formula	space group	case	method	remark	result	lab value
Ga3N2As	I-4m2	-4.5% biaxial strain in the (100) plane, other dimensions held	GGA-PBE	-	average nearest-neighbor distance 2.027 Å; smallest first-neighbour distance of gallium 1.950 Å; maximum first-shell Ga–neighbour separation r_max 2.001 Å	-
TiMoRu2	P4/mmm	-	GGA-PBE	-	theoretical density 9.757 g/cm3; average nearest-neighbor distance 2.646 Å; cell parameter a 2.990 Å; unit-cell edge length c 6.588 Å; average Mo-site bond length (14 nearest neighbors) 2.897 Å	-
HfGe3Se6S2	-	2D sheet	DFT-LDA	-	work function φ 6.03 eV	-
orthorhombic Ga2AlMn2	Cmmm, #65	-	DFT-LDA	-	magnetic moment 0.98 μB/atom	-
tetragonal hafnium oxide	-	-	MS2	doubtful: it includes the strain energy of another functional's geometry	formation energy per atom -3.48 eV atom⁻¹	HfO2 (phase not stated): formation enthalpy = -3.919 eV/atom (298 K)
cubic GaIn3N4	P-43m, #215	-	PBE+D3	-	formation energy per atom -0.09 eV atom⁻¹	-
cubic In3Li	Pm-3m, #221	-	GGA-PBE	-	longitudinal acoustic velocity (polycrystalline average) 2.766 km s⁻¹; speed of sound (shear waves, polycrystal) 1.293 km s⁻¹; θD from the mean sound velocity 150.1 K	-
monoclinic Zr2LaNaO6	Cm, #8	-	GGA-PBE	without LO-TO splitting	highest Γ-point phonon frequency 738 1/cm	-
tetragonal BST50	P4mm, #99	under biaxial strain of +2% in the (110) plane	GGA-PBEsol	-	energy difference ΔE with respect to the unstrained lattice 8.138 meV atom⁻¹; average in-plane normal stress (+ tensile, − compressive) 5.234 GPa	-
tetragonal GaNaSe2	I-42d, #122	-	GGA-PBEsol	-	hole effective mass (harmonic mean over directions) 0.446 mₑ; elastic constant C11 63.49 GPa; elastic constant C12 25.23 GPa; elastic constant C13 25.80 GPa; elastic constant C33 24.23 GPa	-
wurtzite ZnSe	P63mc	-	GGA-PBEsol	-	mean atomic volume 22.5 Å³ per atom	volume = 22.39 Å³/atom (diffraction)
monoclinic Ni2MoIrSi4	Pm, #6	-	GGA-PBEsol	-	electronic DOS in a window of about ±0.2 eV centered on the Fermi energy 0.298 states/eV per atom	-